crystal & symmetry & case & experiment & functional & result \\
\hline
CuAgCoBr$_{4}$ & No. 82 & - & - & r2SCAN & minimum optical phonon frequency ω$_{min}$ at the Γ point (imaginary modes negative) 35.27 1/cm \\
Li5CuO4 & C2/m & - & - & HSE06 & minimum optical phonon frequency ω$_{min}$ at the Γ point (imaginary modes negative) 262.8 1/cm \\
AlNbO$_{4}$ & No. 119 & (001) in-plane biaxial strain of +1% & unstrained AlNbO4 (C2/m): thermal conductivity 2 W/(m K) (polycrystal, 90.6% dense, 298 K, laser flash with DSC heat capacity) & PBEsol & minimum optical phonon frequency ω$_{min}$ at the Γ point (imaginary modes negative) 155.7 1/cm; κ$_{l}$,avg (300 K) 13.93 W m-1 K-1; lattice thermal conductivity κ$_{⊥}$ (normal to c) at room temperature 16.62 W m-1 K-1; lattice thermal conductivity κ$_{L}$ along c at room temperature 8.564 W m-1 K-1; isotopically pure lattice thermal conductivity κ$_{pure}$ at room temperature, averaged over x, y and z 13.94 W m-1 K-1 \\
Co3PtN & Pm-3m & +2% biaxial strain in the (001) plane, other dimensions held & - & SevenNet-0 (machine-learned potential) & minimum optical phonon frequency ω$_{min}$ at the Γ point (imaginary modes negative) 93.03 1/cm \\
VW$_{2}$ & No. 139 & +1.5% shear, axes [001] and [110] & - & MACE-MPA-0 (machine-learned potential) & minimum optical phonon frequency ω$_{min}$ at the Γ point (imaginary modes negative) 154.5 1/cm \\
Cd$_{5}$Hg$_{2}$S$_{6}$Se & No. 44 & - & - & PET-OMat-S (machine-learned potential) & minimum optical phonon frequency ω$_{min}$ at the Γ point (imaginary modes negative) 23.24 1/cm \\
hcp Pd & P63/mmc & - & - & vdW-DF-cx & minimum optical phonon frequency ω$_{min}$ at the Γ point (imaginary modes negative) 71.38 1/cm \\
Y$_{3}$Fe$_{2}$Mg & No. 123 & - & - & PET-OMat-S (machine-learned potential) & minimum optical phonon frequency ω$_{min}$ at the Γ point (imaginary modes negative) 60.62 1/cm \\
AsSeBr & No. 186 & - & - & r²SCAN+D3(BJ) & minimum optical phonon frequency ω$_{min}$ at the Γ point (imaginary modes negative) 22.13 1/cm \\
BaSnZnSb$_{2}$ & No. 36 & under 1 GPa & - & PBEsol & minimum optical phonon frequency ω$_{min}$ at the Γ point (imaginary modes negative) 38.75 1/cm \\
TiNiGe & No. 62 & uniaxial strain ε = +1% along [010] & - & MACE-MPA-0 (machine-learned potential) & minimum optical phonon frequency ω$_{min}$ at the Γ point (imaginary modes negative) 84.05 1/cm \\
LiCuGa$_{2}$Se$_{2}$S$_{2}$ & No. 5 & - & - & r2SCAN & minimum optical phonon frequency ω$_{min}$ at the Γ point (imaginary modes negative) 75.23 1/cm \\
Ag$_{3}$AuSe$_{2}$ & No. 155 & - & - & r2SCAN & minimum optical phonon frequency ω$_{min}$ at the Γ point (imaginary modes negative) 25.50 1/cm \\
PbGeO$_{4}$ & No. 119 & - & - & PBEsol & minimum optical phonon frequency ω$_{min}$ at the Γ point (imaginary modes negative) 66.98 1/cm \\
ordered W$_{0.25}$Mo$_{0.75}$SeTe & No. 156 & +1.12% shear, axes [1-100] and [11-20] & - & SevenNet-l3i5+D3(BJ) (machine-learned potential) & minimum optical phonon frequency ω$_{min}$ at the Γ point (imaginary modes negative) 10.18 1/cm \\
Cs$_{2}$CaH$_{2}$F$_{2}$ & No. 139 & under 4 GPa & - & r²SCAN+D3(BJ) & minimum optical phonon frequency ω$_{min}$ at the Γ point (imaginary modes negative) 58.52 1/cm; average high-frequency dielectric constant 2.836; polarization-averaged long-wavelength refractive index 1.684; birefringence (n$_{e}$ − n$_{o}$) -0.011 \\
InAl$_{4}$P$_{2}$N$_{3}$ & No. 160 & - & - & PBEsol & minimum optical phonon frequency ω$_{min}$ at the Γ point (imaginary modes negative) 56.71 1/cm \\
Ta$_{4}$FeCo & No. 97 & +4.5% shear, axes [110] and [001] & - & PBEsol & minimum optical phonon frequency ω$_{min}$ at the Γ point (imaginary modes negative) 91.97 1/cm \\
ordered Zn$_{0.2}$Hg$_{0.8}$S$_{0.2}$Se$_{0.8}$ & No. 44 & constrained to the ZnCd$_{4}$SSe$_{4}$ lattice & - & PBEsol & minimum optical phonon frequency ω$_{min}$ at the Γ point (imaginary modes negative) 10.20 1/cm \\
tetragonal Fe$_{2}$B & No. 140 & under 8 GPa & - & MACE-MPA-0 (machine-learned potential) & minimum optical phonon frequency ω$_{min}$ at the Γ point (imaginary modes negative) 87.44 1/cm \\
CdRhNiPb & No. 216 & - & - & LDA & minimum optical phonon frequency ω$_{min}$ at the Γ point (imaginary modes negative) 101.1 1/cm \\
ordered Ba$_{0.5}$Ca$_{0.5}$Cu$_{2}$Si$_{2}$ & No. 65 & - & - & HSE06 & minimum optical phonon frequency ω$_{min}$ at the Γ point (imaginary modes negative) 66.31 1/cm \\
ZrIrAgIn & F-43m & - & - & PBEsol & minimum optical phonon frequency ω$_{min}$ at the Γ point (imaginary modes negative) 80.05 1/cm \\
BaPtSeO$_{6}$ & No. 149 & - & - & PET-OMat-S (machine-learned potential) & minimum optical phonon frequency ω$_{min}$ at the Γ point (imaginary modes negative) 84.64 1/cm \\